[r2SCAN] Sr2UCoO6 (space group Fm-3m) (remark: doubtful): D(E) averaged from about 0.2 eV below to about 0.2 eV above EF = 0.591 states/eV per atom, DOS spin polarization near EF = -86.60 %
[N12] intermetallic FeSn₄ (space group P4/mcc, No. 124), +0.5% (001) biaxial strain: D(E) averaged from about 0.2 eV below to about 0.2 eV above EF = 0.465 states/eV per atom
[PBEsol] Ag7Cu (space group P4/mmm), +1% biaxial strain in the (110) plane: D(E) averaged from about 0.2 eV below to about 0.2 eV above EF = 0.280 states/eV per atom, E_strained − E_unstrained = 1.158 meV/atom, mean in-plane stress σ∥ (positive = tensile) = 1.188 GPa
[PBEsol] silver germanide Ag₅Ge (space group R32, No. 155): D(E) averaged from about 0.2 eV below to about 0.2 eV above EF = 0.278 states/eV per atom, VRH shear modulus G = 25.85 GPa, VRH-averaged elastic modulus E = 72.06 GPa, c11 = 147.8 GPa, c12 = 108.0 GPa, c13 = 84.60 GPa
[r2SCAN] Fe7Ni3 (space group C2/m): D(E) averaged from about 0.2 eV below to about 0.2 eV above EF = 0.745 states/eV per atom, DOS spin polarization near EF = -67.08 %, max. atomic spin moment ms = 2.792 μB
[AM05] iron gallium germanide Fe₄Ga₃Ge (space group P4/mmm, No. 123): D(E) averaged from about 0.2 eV below to about 0.2 eV above EF = 1.036 states/eV per atom, DOS spin polarization near EF = -43.26 %, max. atomic spin moment ms = 0.689 μB
[PBEsol] CoPt (space group P-3m1): D(E) averaged from about 0.2 eV below to about 0.2 eV above EF = 0.723 states/eV per atom, Fermi velocity averaged over the Fermi surface = 4.814 10⁵ m/s, DOS spin polarization near EF = -45.02 %, max. atomic spin moment ms = 1.838 μB [experiment: CoPt (P4/mmm): ordered moment = 1.7 μB (for Co, on a powder)]
[LAK] intermetallic BaSrZn₂Sn₂ (space group P3̄m1, No. 164): D(E) averaged from about 0.2 eV below to about 0.2 eV above EF = 0.195 states/eV per atom
[HSE06] lead bismuth oxide Pb₅Bi₂O₂ (space group P4/mmm, No. 123): D(E) averaged from about 0.2 eV below to about 0.2 eV above EF = 0.053 states/eV per atom
[r2SCAN] intermetallic Ba₂Au₂Zn (space group C2/m, No. 12): D(E) averaged from about 0.2 eV below to about 0.2 eV above EF = 0.656 states/eV per atom
[BEEF-vdW] intermetallic Ni₄Zn₃ (space group I4/mmm, No. 139): D(E) averaged from about 0.2 eV below to about 0.2 eV above EF = 0.913 states/eV per atom
[r2SCAN] intermetallic Mg₂Sc₂Ta (space group I4/mmm, No. 139): D(E) averaged from about 0.2 eV below to about 0.2 eV above EF = 0.896 states/eV per atom
[LDA] Cd₂Sn₂Se₃Te (space group Amm2, No. 38): D(E) averaged from about 0.2 eV below to about 0.2 eV above EF = 0.284 states/eV per atom
[HSE06] Heusler TiCu₂Al, at the lattice parameters of TiIr₂Al: D(E) averaged from about 0.2 eV below to about 0.2 eV above EF = 0.343 states/eV per atom, Fermi velocity averaged over the Fermi surface = 6.425 10⁵ m/s
[TPSS] NbMo (space group Pm-3m): D(E) averaged from about 0.2 eV below to about 0.2 eV above EF = 0.578 states/eV per atom, Fermi velocity averaged over the Fermi surface = 8.458 10⁵ m/s
[r2SCAN+rVV10] HfTaSeTe₃ (space group Pm, No. 6): D(E) averaged from about 0.2 eV below to about 0.2 eV above EF = 0.446 states/eV per atom, VRH shear modulus G = 23.27 GPa, VRH-averaged elastic modulus E = 56.09 GPa, isotropic Poisson ratio (VRH) = 0.205
[r2SCAN+rVV10] GeTe (space group P6₃/mmc, No. 194): D(E) averaged from about 0.2 eV below to about 0.2 eV above EF = 0.174 states/eV per atom, Fermi velocity averaged over the Fermi surface = 6.192 10⁵ m/s
[LDA] intermetallic BaAu₂Al₂ (space group I4/mmm, No. 139), external pressure of 0.5 GPa: D(E) averaged from about 0.2 eV below to about 0.2 eV above EF = 0.623 states/eV per atom
[PBEsol] SrLaZn2Si2 (space group P-3m1), +0.75% biaxial strain in the (0001) plane: D(E) averaged from about 0.2 eV below to about 0.2 eV above EF = 0.426 states/eV per atom, E_strained − E_unstrained = 1.084 meV/atom, mean in-plane stress σ∥ (positive = tensile) = 1.163 GPa
[PBEsol+SOC] intermetallic MgTaAu₆ (space group P4/mmm, No. 123): D(E) averaged from about 0.2 eV below to about 0.2 eV above EF = 0.632 states/eV per atom
[rev-vdW-DF2] SnNS₃ (space group R3̄, No. 148) (remark: doubtful: it relaxed to a cell whose proportions differ from the given one's by over 8%): D(E) averaged from about 0.2 eV below to about 0.2 eV above EF = 0.270 states/eV per atom
[r2SCAN] intermetallic AuAg₄CuSn₄ (space group Pm, No. 6), -0.5% (100) biaxial strain: D(E) averaged from about 0.2 eV below to about 0.2 eV above EF = 0.300 states/eV per atom
[PBEsol] Ru2IrO6 (space group P-3m1), +0.8% biaxial strain in the (0001) plane: D(E) averaged from about 0.2 eV below to about 0.2 eV above EF = 0.352 states/eV per atom, E_strained − E_unstrained = 1.478 meV/atom, mean in-plane stress σ∥ (positive = tensile) = 3.451 GPa
[r2SCAN] NdAuAl (space group P-62m) (remark: doubtful): D(E) averaged from about 0.2 eV below to about 0.2 eV above EF = 1.115 states/eV per atom
[LDA] cerium copper ruthenium silicide Ce₂CuRuSi₂ (space group P4̄m2, No. 115): D(E) averaged from about 0.2 eV below to about 0.2 eV above EF = 2.331 states/eV per atom, DOS spin polarization near EF = 24.64 %, max. atomic spin moment ms = 0.299 μB
[r2SCAN] intermetallic MnFe₃Pd₃Ni (space group Pmm2, No. 25), +0.8% (001) biaxial strain (remark: doubtful: the average over energy may be far from the value at the Fermi level itself, and can even change the other way): D(E) averaged from about 0.2 eV below to about 0.2 eV above EF = 0.601 states/eV per atom
[r2SCAN] intermetallic MnCo₃ (space group P6̄m2, No. 187), at the lattice parameters of WCo₃: D(E) averaged from about 0.2 eV below to about 0.2 eV above EF = 0.927 states/eV per atom, Fermi velocity averaged over the Fermi surface = 2.695 10⁵ m/s, DOS spin polarization near EF = -68.39 %, max. atomic spin moment ms = 3.664 μB, local orbital moment on the most magnetic species = 0.004 μB [experiment: unstrained Co0.75Mn0.25 (alloy, Fm-3m): ordered moment = 0.6 μB (for Co, average moment)]
[r2SCAN+rVV10] LaGeBi2 (space group P4/mmm) (remark: doubtful): D(E) averaged from about 0.2 eV below to about 0.2 eV above EF = 0.610 states/eV per atom, Fermi velocity averaged over the Fermi surface = 7.062 10⁵ m/s
[rSCAN] Zr5Te4 (space group I4/m), +1.6% biaxial strain in the (001) plane: D(E) averaged from about 0.2 eV below to about 0.2 eV above EF = 0.630 states/eV per atom
[LDA] L12 TiAl₃ (space group Pm3̄m, No. 221), -1.5% (001) biaxial strain: D(E) averaged from about 0.2 eV below to about 0.2 eV above EF = 0.587 states/eV per atom, Fermi velocity averaged over the Fermi surface = 5.171 10⁵ m/s
[MS1] intermetallic Zn₂AuAl (space group P4/mmm, No. 123) (remark: doubtful): D(E) averaged from about 0.2 eV below to about 0.2 eV above EF = 0.279 states/eV per atom, Fermi velocity averaged over the Fermi surface = 11.09 10⁵ m/s
[HSE06] CuGaOTe (space group P4/nmm, No. 129): D(E) averaged from about 0.2 eV below to about 0.2 eV above EF = 0.290 states/eV per atom